NaLaRu2O6 in I-42m was studied in SevenNet-0 (machine-learned potential) (remark: without LO-TO splitting), where its maximum zone-center phonon frequency (no LO-TO splitting) equals 552 cm⁻¹.

PtNiGe in P63/mmc was studied in PBE, where its near-Fermi-level density of states (DOS, window half-width ≈ 0.2 eV) equals 0.657 states/eV per atom.

Ca2RuSnO6 in P4/mmm was studied in MACE-MPA-0 (machine-learned potential) (remark: without LO-TO splitting), where its maximum zone-center phonon frequency (no LO-TO splitting) equals 788 cm⁻¹.

TiO2(B) in C2/m (+1.2% uniaxial strain along [010]) was studied in LDA, where its electron band mass equals 1.97 mₑ. When unstrained TiO2 (anatase, I41/amd) is measured, the electron mass is 1 m_e (approximate).

Within rev-vdW-DF2, BaSnO2 in P4mm is found to have an average volume per atom of 18.3 Å^3/atom.

SiGe in Pm (-1% uniaxial strain along [001]) was studied in Tersoff (force field) (remark: without LO-TO splitting), where its maximum zone-center phonon frequency (no LO-TO splitting) equals 507 cm⁻¹. When Si0.5Ge0.5 (diamond-type random alloy, Fd-3m) is measured, the highest zone-centre phonon is 490 cm⁻¹ (film, 300 K, Raman scattering).

Within MACE-MPA-0 (machine-learned potential), Co2PtCu4 in R3m (-2.4% biaxial strain in the (0001) plane) is found to have an average volume per atom of 12.1 Å^3/atom.

ScAl3O6 in Cm was studied in vdW-DF-cx, where its calculated minimum direct band gap equals 4.348 eV.

Mn6SnGe in P4/mmm was studied in PET-OMat-S (machine-learned potential) (remark: not the ground state), where its enthalpy of formation equals 0.00 eV atom⁻¹.

Within PBE, Mo3WS8 in Imm2 (remark: doubtful) is found to have an electron band mass of 0.58 mₑ.

Within LDA, NbTiO4 in P4/mmm (remark: doubtful: it includes the strain energy of another functional's geometry) is found to have an enthalpy of formation of -3.07 eV atom⁻¹.

TmCr5Ga7 in Imm2 was studied in PBE, where its average volume per atom equals 15.0 Å^3/atom.

NbSiC2 in P3m1 was studied in PBE, where its enthalpy of formation equals 0.00 eV atom⁻¹.

Within PBE, fcc Fe (remark: not the ground state) is found to have a bulk modulus B of 210 GPa. As measured, it has a bulk modulus of 127 GPa (fcc, zero-pressure value from linear pressure fit, synchrotron X-ray diffraction).

HgO in P63mc was studied in PW91, where its Hill-averaged shear modulus GH equals 7.97 GPa, its Hill-averaged Young's modulus equals 23.10 GPa, its energy relative to zinc blende equals -8.54 meV/atom, its VRH Poisson's ratio equals 0.449, its longitudinal wave speed cL in a polycrystal equals 2.961 km/s and its S-wave velocity of the polycrystalline material equals 0.905 km/s.

CdZn3S3Se in P3m1 (+1.5% biaxial strain in the (0001) plane) was studied in PBEsol, where its lattice strain perpendicular to the (0001) planes equals -0.996 %.